First-principles data

Q: What does rev-vdW-DF2 give for AuCl3 (P21/c) (-1% uniaxial strain along [100])?
A: The calculated minimum vertical band gap is 1.104 eV.

Task: estimate the evGW0@r2SCAN result for Hf3ZrO8 (Amm2, orthorhombic).
Answer: calculated minimum vertical band gap 6.524 eV

Task: estimate the HSE06@PBE result for BaPbSn2O6 (Amm2, orthorhombic) (-0.5% biaxial strain in the (001) plane).
Answer: calculated minimum vertical band gap 2.844 eV

Task: estimate the DD-r2SCANH result for C6N6Se3 (P21/m, monoclinic).
Answer: calculated minimum vertical band gap 1.340 eV

Task: estimate the hybrid DFT (HSE06) result for Cs3Li3As2 (R-3m, rhombohedral).
Answer: calculated minimum vertical band gap 2.105 eV

Task: estimate the HSE06@PBE result for demicheleite-(Br) (BiSBr) (Pnma, orthorhombic).
Answer: calculated minimum vertical band gap 2.819 eV
In the lab, BiSBr (Pnma) shows a smallest direct gap of 2.03 eV (film, photothermal deflection spectroscopy).

Q: What does DFT (LDA) give for Cs2KZrOF5 (I4mm, tetragonal)?
A: The calculated minimum vertical band gap is 4.752 eV.

Q: What does GW (G0W0 from r2SCAN) give for vacancy-ordered double perovskite Cs2PtCl6 (-0.8% uniaxial strain along [110])?
A: The calculated minimum vertical band gap is 4.527 eV.
Measurements on unstrained Cs2PtCl6 (Fm-3m) find an optical gap of 2.16 eV (powder).

Q: What does RS-DDH give for C30H36Br2N2S4 (P-1)?
A: The calculated minimum vertical band gap is 2.430 eV.

Q: What does RS-DDH give for SOBr2 (P21/m)?
A: The calculated minimum vertical band gap is 4.239 eV.

Task: estimate the GW (G0W0 from r2SCAN) result for LaScAl2O6 (P-3m1, trigonal) (+1.5% uniaxial strain along [11-20], other dimensions held).
Answer: calculated minimum vertical band gap 5.626 eV and median photon energy of the optical transitions 11.20 eV

Q: What does DD-r2SCANH give for CsUO3Br (P21/m, monoclinic) (+1% uniaxial strain along [010])?
A: The calculated minimum vertical band gap is 4.954 eV.

Q: What does HISS give for C6H4ClP3 (P-1, triclinic)?
A: The calculated minimum vertical band gap is 1.380 eV.

Q: What does vdW-DF-cx give for ZrTi3Se12 (Cm, monoclinic) (remark: doubtful: the gap is so narrow that the bands may be crossed or inverted)?
A: The calculated minimum vertical band gap is 0.184 eV.

Q: What does r2SCAN+rVV10 give for SnO (Pmn21) (-1.5% biaxial strain in the (100) plane, other dimensions held)?
A: The calculated minimum vertical band gap is 2.230 eV.
Experimentally, unstrained SnO (P4/nmm) has a smallest direct gap of 2.27 eV.

Q: What does HSE12 give for Cs3LiPd2H4 (Amm2, orthorhombic)?
A: The calculated minimum vertical band gap is 1.467 eV.